Calculated properties

tetragonal PrOCl (#129), +3% biaxial strain in (001), no Poisson relaxation / DFT (LDA) / DOS within ~0.2 eV of E_F 3.539 states/eV per atom / spin polarisation near the Fermi level 100 % / maximum local spin moment 1.911 μB / ΔE vs. the undeformed cell 19.20 meV atom⁻¹ / average in-plane stress (tensile positive) 5.500 GPa
rhombohedral Sr2Cl2BrI (#160), biaxial ε_∥ = +2.4%, (0001) plane / DFT (PBE) / directionally averaged hole effective mass (harmonic mean) 1.642 m_e / ΔE vs. the undeformed cell 2.632 meV atom⁻¹ / average in-plane stress (tensile positive) 0.533 GPa
wurtzite SiC / DFT (PBE) / calculated band-gap energy 2.29 eV; vs expt.: band gap 3.2 eV (2H)
tetragonal CuNd2O4 (#139), +1.5% biaxial strain in (001), no Poisson relaxation / DFT (PBEsol) / average nearest-neighbor distance 2.170 Å / shortest Nd–X distance (X in the first shell) 2.317 Å / longest Nd bond length in the first coordination shell 2.623 Å
orthorhombic Sn2MoTaS8 (#25), biaxial ε_∥ = -0.5%, (010) plane / rev-vdW-DF2 / calculated band-gap energy 0.00 eV
orthorhombic Ni3Pd (#65) / DFT (PBE) (remark: doubtful: it includes the strain energy of another functional's geometry) / ΔE_f 0.07 eV atom⁻¹
tetragonal ZrPbO3 (#99) / LDA (VWN) / calculated min. direct gap 2.595 eV
wurtzite GaP / RPBE+D3 / average volume per atom 21.1 Å³/atom; vs expt.: GaP (F-43m): volume 20.24 Å³/atom (diffraction)